palladium monosilicide [Pm-3m], P = 3 GPa by PET-MAD-S 1.6 (machine-learned potential) → shear modulus (VRH average) 31.48 GPa, aggregate Young's modulus Y (VRH) 89.13 GPa, enthalpy with the Pnma phase taken as zero 287.9 meV/atom, ν_H 0.415, longitudinal sound velocity v_l (polycrystalline) 5.157 km/s, polycrystalline shear wave velocity 1.961 km/s
Ag7Al [P-1] by PET-MAD-S 1.6 (machine-learned potential) → V/N 17 Å3/atom
Pt5InGe [P4/mmm], -0.75% biaxial strain in the (001) plane by HSE06 → DOS within ~0.2 eV of E_F 0.314 states/eV per atom, E_strained − E_unstrained 1.661 meV/atom, ⟨σ_∥⟩ (tension positive) -2.266 GPa
Ba2RuBiO6 [Fm-3m] by r2SCAN (remark: not the ground state) → net magnetic moment μ 0.3 μ_B/atom
HfSnPtS6 [P3m1] by SevenNet-0 (machine-learned potential) (remark: doubtful: it includes the strain energy of another functional's geometry) → formation energy -0.7 eV/atom
wolframite indium tantalate [P2/c], (001) biaxial strain, ε = -1% by PET-OMat-S (machine-learned potential) → E_strained − E_unstrained 2.068 meV/atom, ⟨σ_∥⟩ (tension positive) -2.684 GPa
BeHgSiSe4 [I-4] by PBEsol (remark: doubtful) → mean electronic dielectric constant ε_∞ 8.706, directionally averaged long-wavelength refractive index 2.951
CeSeF [P63/mmc] by TM → DOS within ~0.2 eV of E_F 1.316 states/eV per atom, spin polarization near E_F 99.28 %, highest spin magnetic moment among all atomic sites 0.962 μ_B
GeSn11 [P31m], strained +3% in shear between [0001] and [1-100] by PBEsol → DOS within ~0.4 eV of E_F 0.101 states/eV per atom, E_strained − E_unstrained 1.747 meV/atom, shear stress σ_s 0.553 GPa
C8H12O4 [P-1], P = 2 GPa by rVV10 → V/N 7 Å3/atom; vs observed: C8H12O4 (P-1) at ambient pressure: volume 8.83 Å³/atom (296 K, diffraction)
WTiO4 [I41md] by AM05+U → DOS within ~0.4 eV of E_F 0.493 states/eV per atom
Mn7LiCu4 [Pmm2] by r2SCAN → DOS within ~0.4 eV of E_F 0.781 states/eV per atom, spin polarization near E_F 5.53 %, highest spin magnetic moment among all atomic sites 3.338 μ_B
NbRu4Mo [C2/m] by r2SCAN → bulk modulus K 273 GPa
Sc3SnN2 [P63/mmc] by PBEsol → elastic stiffness c33 267.0 GPa, elastic stiffness c44 90.47 GPa, ν_H 0.209, longitudinal sound velocity v_l (polycrystalline) 7.142 km/s, polycrystalline shear wave velocity 4.334 km/s, elastic-constant Debye temperature T_D 582.6 K
La2Pt2CuAuZn4 [P-4m2], uniaxially strained by +1.5% along [110] by PET-OMAD-S (machine-learned potential) → V/N 19 Å3/atom
TlCaSbCl6 [P312] by HSE06 → electron effective mass 1.15 m₀